DFT results

HSE gives YOF in P6$_3$/mmc a cell volume per atom of 14 Å³/atom. As measured, YOF (R-3m) has a volume of 13.10 Å³/atom (diffraction).
optB88-vdW gives SrTa2O6 in P4/mmm a cell volume per atom of 14 Å³/atom. In the lab, SrTa2O6 (Pnma) shows a volume of 13.12 Å³/atom (diffraction).
r2SCAN+D3(BJ)-ATM+SOC gives BaF$_2$ in P4/nmm a cell volume per atom of 18 Å³/atom. In experiments on BaF2 (Fm-3m), the volume is 19.86 Å³/atom (diffraction).
GGA-PBEsol predicts that Cd$_7$BeS$_6$Se$_2$ in P3m1 (-2% biaxial strain parallel to (11$\bar{2}$0)) has a cell volume per atom of 24 Å³/atom.
r²SCAN predicts that RuPt$_4$NiSi$_4$ in Amm2 ([100] axis strained uniaxially by +1%) has a cell volume per atom of 14 Å³/atom.
r²SCAN gives Mn$_2$Ga$_5$ in P4/mbm (-3% biaxial strain parallel to (001)) a cell volume per atom of 14 Å³/atom. Measurements on unstrained Mn2Ga5 (P4/mbm) find a volume of 15.19 Å³/atom (293 K, diffraction).
HSE gives InAl$_3$As$_3$P in Amm2 a cell volume per atom of 23 Å³/atom.
GGA-PBEsol predicts that In$_2$Ga$_2$PAs$_3$ in Cmm2 (P1 ordered phase, 67% dissimilar pairs) has a cell volume per atom of 25 Å³/atom.